Calculated properties

Compound & Symmetry & System & Method & Result & experiment \\
\hline
CeNi2Ga & Pmma & - & r2SCAN+rVV10 & V/N 16.4 Å³ per atom & - \\
Cu3Co9O16 & C222 & - & r2SCAN+U & theoretical density 6.23 g/cc; energy relative to competing phases 5 meV atom⁻¹ & - \\
triclinic Cu$_{16}$RuMo$_7$O$_{32}$ (copper ruthenium molybdenum oxide) & P1, No. 1 & - & r2SCAN & modulus of rigidity 20 GPa; modulus of elasticity 51 GPa & - \\
cubic Zr-Pd compound ZrPd$_3$ & Pm$\bar{3}$m, No. 221 & $\mathrm{H_{i}}$ center & r2SCAN & interstitial hydrogen binding energy -0.60 eV; volume change on inserting one H atom 3.8 Å3; change in total cell magnetisation on addition of one hydrogen atom 0.00 μB & - \\
LiAlMo2O8 & P-1 & - & r2SCAN+rVV10, without spin-orbit coupling, over all directions & electron effective mass 16.35 mₑ & - \\
rhombohedral NaGaO$_2$ (sodium gallium oxide) & R$\bar{3}$m, No. 166 & - & r2SCAN+rVV10 & V/N 10.1 Å³ per atom & NaGaO2 (Pna21): volume = 13.12 Å³/atom (diffraction) \\
B8 BaO & - & - & r2SCAN+rVV10 & magnetic moment 0.00 μB per atom & - \\
cubic V-Mn-Ga compound V$_6$MnGa & Pm$\bar{3}$, No. 200 & - & r2SCAN & maximum magnetic moment on an individual atom 2.55 μB; magnetic polarization J 0.02 T; spin polarization ratio at the Fermi energy (absolute value) 2 %; magnetic energy difference ΔE = E$_{other}$ − E$_{FM}$ (lowest-energy other order) 128 meV per magnetic atom & - \\